- Hg1 Pb6 S8 Zn1 (space group P2/m), with the lattice vectors of Pb6HgZnSe8: optB88-vdW calculated lowest direct bandgap 0.930 eV
- Mo1 O6 W1, freestanding sheet: HSE calculated lowest direct bandgap 3.354 eV
- TiSiO4 (titanium orthosilicate) (space group P-3m1), with the lattice vectors of HfSiO4: HSE calculated lowest direct bandgap 4.118 eV
- FeSi-type ruthenium monosilicide (space group P2_13): GW (G₀W₀@PBE) (remark: doubtful: the step to a band edge, which was taken from another method's bands, may not hold here) calculated lowest direct bandgap 0.423 eV [measured: band gap 0.26 eV (electrical transport)]